DFT results

Measurements on SrF2 (fluorite, Fm-3m) find a surface energy of 0.26 J/m² (controlled cleavage). With WC, we obtain for the cubic SrF2 (110) surface (10.2-Å-thick slab) an E_surf of 0.65 J/m².
Calculations on SnGe9 [Cm, no. 8] with DFT (r2SCAN) yield an electronic density of states near the Fermi level (within about 0.4 eV) of 0.038 states/eV per atom.
With DFT (PBEsol), we obtain for the HfTiN2 (110) surface [P4/mmm, no. 123] (4.3-Å-thick slab) a vacuum work function of 2.73 eV.
With PBE+U, we obtain for Mg3MnO4 [C2/m, no. 12] a max. atomic spin moment ms of 4.605 Bohr magnetons.
Calculations on a neutral chlorine vacancy (VCl) (21-fold site) in Ba2BiSbO4Cl2 [Amm2, no. 38] (relative to the pure elements, supercell of 30 atoms) with SevenNet-0 (machine-learned potential) yield an energy of formation of 3.10 eV.
Calculations on a sheet of AuBiAsBr [R3m] (3 layers) with revPBE+D3(BJ) (remark: doubtful) yield a vacuum work function of 5.35 eV.
Calculations on a neutral fluorine vacancy (VF) in rutile NiF2 [P42/mnm, no. 136] (supercell of 24 atoms) with DFT (PBE) (remark: doubtful: the moment doesn't fit the electron count, so bands are partly filled on this k-mesh) yield a total spin moment per cell of 0.706 Bohr magnetons and a max. atomic spin moment ms of 1.630 Bohr magnetons.
Experiment gives WSeS (alloy, P63/mmc) an optical gap of 1.77 eV (1 layer, micro-photoluminescence peak). With HSE06@PBE, we obtain for a sheet of WSeS [C2/m] (3 layers) a calculated minimum direct energy gap of 1.885 eV.
With DFT (PBEsol), we obtain for the In3AlGaAs5 (010) surface [Cm, no. 8] (6.3-Å-thick slab) a mean nearest-neighbour (NN) spacing of 2.510 Å, a film thickness (nucleus to nucleus) of 4.791 Å and a minimum nearest-neighbour distance of 2.424 Å.
With PBE+D3(BJ), we obtain for a neutral Bi vacancy (site 6 of 8) in Bi4Se3Te3 [Pm] (40-atom cell) a mean outward NN displacement Δr around the defect of -0.243 Å and a max. displacement of host atoms of 1.829 Å.
With DFT (PBEsol), we obtain for a neutral zirconium vacancy (VZr) (site 1 of 2) in HfZr3O8 [P-4m2, no. 115] (relative to the pure elements, supercell of 48 atoms) an energy of formation of 16.59 eV.
Calculations on the Nb3Sn (111) surface [Pm-3m, no. 221] (4.8-Å-thick slab) with WC (remark: doubtful: the k-mesh, or the interpolation on it, may be too coarse) yield an electronic density of states near the Fermi level (within about 0.2 eV) of 1.105 states/eV per atom.